According to MACE-MPA-0 (machine-learned potential), SrBeO$_{2}$ (#63) has an E$_{f}$ of -2.79 eV per atom. In experiments on NiAl (Pm-3m), the volume is 11.96 Å³/atom (diffraction). According to SevenNet-l3i5 (machine-learned potential), B2 NiAl (#221) has a volume of 12.0 Å3/atom. Experimentally, MgO (cubic, Fm-3m) has a Young's modulus of 300 GPa (polycrystal, 293 K). Experimentally, MgO (periclase, Fm-3m) has a shear modulus of 130 GPa (298 K). At the SevenNet-l3i5 (machine-learned potential) level, MgO (#186) shows a Hill-averaged shear modulus G$_{H}$ of 46.93 GPa, an isotropic Young's modulus in the Voigt–Reuss–Hill (VRH) scheme of 124.0 GPa, an elastic tensor component C$_{11}$ of 183.8 GPa, an elastic tensor component C$_{12}$ of 96.86 GPa, an elastic tensor component C$_{13}$ of 71.02 GPa and an elastic tensor component C$_{33}$ of 193.4 GPa. According to GFN1-xTB (tight binding), Si$_{7}$C (#215) has a volume of 18.9 Å3/atom. At the DFT-PBEsol level, La$_{2}$NiSiO$_{6}$ (#123) (remark: not the ground state) shows a volume of 10.8 Å3/atom. According to MACE-MPA-0 (machine-learned potential), HfZrS$_{3}$O (#74) (Imm2-ordered, unlike-pair fraction 36%) has a volume of 19.7 Å3/atom. According to DFT-r2SCAN, Ga6N3P2As (P3m1) has a DOS within ~0.4 eV of E$_{F}$ of 0.055 states/eV per atom. According to HSE06@PBE, natrite (Na$_{2}$CO$_{3}$) has a calculated electronic band gap of 6.05 eV. According to PET-OMat-S (machine-learned potential), VSi$_{5}$C$_{6}$ (#156) has a Hill-averaged shear modulus G$_{H}$ of 132.9 GPa, an isotropic Young's modulus in the Voigt–Reuss–Hill (VRH) scheme of 328.0 GPa, an elastic tensor component C$_{11}$ of 432.1 GPa, an elastic tensor component C$_{12}$ of 108.2 GPa, an elastic tensor component C$_{13}$ of 75.76 GPa and an elastic tensor component C$_{33}$ of 463.8 GPa. According to PET-MAD-S 1.6 (machine-learned potential), ordered TiSi$_{0.75}$Ge$_{0.25}$ (#10) (+0.75% strain applied along the [100] axis) has a strain energy E$_{s}$ of 0.210 meV/atom and an axial stress under uniaxial loading (tensile positive) of 0.621 GPa. At the DFT-r2SCAN level, rhombohedral Al$_{4}$C$_{3}$ (+3% isotropic strain within the (0001) plane) shows a hole eff. mass (directional harmonic avg.) of 0.681 mₑ. According to GFN1-xTB (tight binding), Ge$_{8}$Si$_{7}$C (#8) (-2.4% strain applied along the [001] axis) has a volume of 21.1 Å3/atom. According to PBE+D4, B4N3P (Imm2) has an E$_{f}$ of -0.55 eV per atom. According to LAK, AgIn (#187) has a DOS within ~0.2 eV of E$_{F}$ of 0.297 states/eV per atom and a mean Fermi velocity ⟨v$_{F}$⟩ of 11.57 10⁵ m/s. At the DFT (LDA) level, alpha-Ta2C (P-3m1) shows a lowest optical phonon frequency at Γ (imaginary shown as negative) of 131.7 cm⁻¹. According to DFT-PBE, SrZrO3 (I4/mcm) (on the lattice of BaZrO3) has a CBM effective mass of 0.66 mₑ.